First-principles data

Calculations on Na2ScO6Br in R-3 (on the lattice of Na2ScO6I) with GGA-PBEsol yield a calculated smallest direct gap of 0.719 eV.
With r²SCAN, we obtain for B20 RuGe in P213 (+2% uniaxial strain along [111]) (remark: doubtful: the gap is so narrow that the bands may be crossed or inverted) a calculated smallest direct gap of 0.249 eV. Experiment gives unstrained RuGe (B20 cubic, P213) a band gap of 0.15 eV (ceramic, electrical resistivity).
Calculations on Ca3SSe2 in Immm, #71 with evGW0@PBEsol yield a calculated smallest direct gap of 4.487 eV.
With DD-PBE0, we obtain for BN in Fmm2, #42 (biaxially strained by -1% in the (010) plane) a calculated smallest direct gap of 6.704 eV. When BN (hexagonal (layered), P63/mmc) is measured, the smallest direct gap is 6.42 eV (film, 300 K, photocurrent excitation spectroscopy).
With HISS, we obtain for W2SnMoS8 in P3m1, #156 a calculated smallest direct gap of 1.442 eV.
Calculations on MgZnGeS4 in I-4, #82 ([110] axis strained by +2.4%, remaining dimensions unchanged) with DD-r2SCANH yield a calculated smallest direct gap of 4.037 eV.
With r²SCAN, we obtain for MgCd2S2Se in I-4m2 (+1.6% biaxial strain in the (001) plane) a calculated smallest direct gap of 1.892 eV.
With HSE, we obtain for pyrite-type MgO2 a calculated smallest direct gap of 6.689 eV. Measurements on MgO2 (Pa-3) find an optical gap of 4.41 eV (nanostructure, UV-Vis absorption).
Calculations on InTaO4 in I41/a (on the lattice of BiTaO4) with HSE yield a calculated smallest direct gap of 3.991 eV.
With AM05, we obtain for InAl3As2Sb2 in R3m a calculated smallest direct gap of 0.358 eV.
With HISS, we obtain for GaPS2Se2 in P1, #1 a calculated smallest direct gap of 3.780 eV.
Calculations on LuScS2BrCl in Pmm2, #25 with TASK yield a calculated smallest direct gap of 3.239 eV.
Calculations on 4H-SnS2 (biaxially strained by -1% in the (0001) plane) with DD-r2SCANH yield a calculated smallest direct gap of 2.642 eV. Experiment gives unstrained SnS2 (CdI2 type (C6), P-3m1) a smallest direct gap of 2.88 eV (direct transition, optical absorption).
Calculations on Ba2SiGeO6 in P21, #4 with evGW@r2SCAN yield a calculated smallest direct gap of 7.364 eV.
With HSE, we obtain for Cd4S3Se in Cm, #8 a calculated smallest direct gap of 1.948 eV.
Calculations on Li6YLuSb4 in C2/m, #12 with HSE yield a calculated smallest direct gap of 0.173 eV.